Simulation summary

Within GLLB-SC, Y2AlBN4 [Cm] (at 10 GPa) is found to have a CBM effective mass of 0.44 m_0. Ti2SnSiO8 [Pmmm] was studied in DFT-PBEsol, where its CBM effective mass equals 0.78 m_0. GaAl5N6 [R3] was studied in DFT-PBE, where its CBM effective mass equals 0.28 m_0. Within DFT-PBE, SnSi7C8 [R3m] (uniaxial [0001] strain of -0.5%) (remark: doubtful: the gap is so narrow that the bands may be inverted) is found to have a CBM effective mass of 0.31 m_0. Within DFT (LDA), CuSbS2 (copper antimony disulfide) [Pnma] (+1.8% [100]/[001] shear strain) is found to have a CBM effective mass of 0.74 m_0. MoW3S8 [Imm2] was studied in DFT (LDA) (remark: doubtful), where its CBM effective mass equals 0.50 m_0. Within DFT-PBEsol, ZnCd2WN4 [Pc] (under biaxial strain of -1.5% in the (001) plane) is found to have a CBM effective mass of 0.77 m_0. When unstrained Si (Fd-3m) is measured, the electron mass is 0.26 mₑ (a conductivity mass). hexagonal diamond Si [P63/mmc] (+0.8% uniaxial strain along [0001]) was studied in DFT (LDA), where its CBM effective mass equals 0.27 m_0. Within DFT-r2SCAN, Y3GeN3O2 [Fmm2] (under biaxial strain of +1.5% in the (001) plane) (remark: doubtful) is found to have a CBM effective mass of 0.71 m_0. AgLi6BiO6 [R-3m] was studied in DFT-PBE, where its CBM effective mass equals 0.33 m_0. 3C-germanium carbide (under biaxial strain of -0.75% in the (110) plane) was studied in DFT (LDA), where its CBM effective mass equals 0.32 m_0. Ti2SiO6 [C2] was studied in AM05 (remark: doubtful), where its CBM effective mass equals 1.50 m_0. Within DFT-r2SCAN, LiAgCl2 [R-3m] is found to have a CBM effective mass of 0.41 m_0. Cd2Zn2S3Se [P3m1] (uniaxial [1-100] strain of +1.2%) was studied in PBE+D3, where its CBM effective mass equals 0.13 m_0. In the lab, unstrained ZnS (phase not stated) shows an electron mass of 0.28 m_e (300 K). 8H-zinc sulfide (under biaxial strain of +2% in the (0001) plane) was studied in DFT (LDA), where its CBM effective mass equals 0.16 m_0. La4LuSc3O12 [P-1] was studied in DFT-PBE, where its CBM effective mass equals 1.39 m_0. Within DFT-r2SCAN, MgVAsO6 [Cm] (pressurized to 1.5 GPa) (remark: doubtful) is found to have a CBM effective mass of 2.80 m_0. LaScSe3 [P3m1] was studied in DFT-r2SCAN, where its CBM effective mass equals 1.41 m_0. Al6P3As2Sb [C2] (+3.6% [010]/[001] shear strain) was studied in GLLB-SC, where its CBM effective mass equals 0.30 m_0. Within DFT (LDA), Mg2TiSn3O10 [Cm] (under biaxial strain of +0.75% in the (001) plane) is found to have a CBM effective mass of 0.46 m_0. Sc3AlN4 [P-43m] (+0.75% uniaxial strain along [110]) was studied in DFT-r2SCAN, where its CBM effective mass equals 0.48 m_0. MgZn4O5 [R3m] (+0.5% biaxial strain in the (0001) plane) was studied in DFT-PBEsol, where its CBM effective mass equals 0.17 m_0. Within DFT (LDA), WMoS2Se2 [P-6m2] (uniaxial strain ∥ [1-100]: +1%, transverse dimensions constant) is found to have a CBM effective mass of 0.60 m_0. HfGeSiN4 [I212121] was studied in DFT-PBEsol (remark: doubtful), where its CBM effective mass equals 0.64 m_0. PbHgSeTe [P3m1] was studied in GLLB-SC, where its CBM effective mass equals 0.20 m_0. Sr2ScTaO6 [P4/mmm] was studied in DFT-r2SCAN (remark: doubtful), where its CBM effective mass equals 0.46 m_0. ScAlO3 (scandium aluminate) [R-3c] (pressurized to 20 GPa) was studied in AM05 (remark: doubtful: the differences between the cells may be largely numerical noise or rounding), where its CBM effective mass equals 2.00 m_0. LaYO3 (lanthanum yttrium oxide) [P3m1] was studied in DFT (LDA), where its CBM effective mass equals 0.97 m_0. lithiophilite (lithium manganese phosphate) was studied in DFT-PBE (remark: doubtful), where its CBM effective mass equals 5.10 m_0. Within DFT-PBE, YBAlN3 [P21] is found to have a CBM effective mass of 0.72 m_0. Within r2SCAN+D3(BJ), BaPbF4 [P4/nmm] is found to have a CBM effective mass of 0.60 m_0. Within DFT-PBEsol, HfSnGe2O8 [I-4] (uniaxial [001] strain of -1.6%) is found to have a CBM effective mass of 0.28 m_0.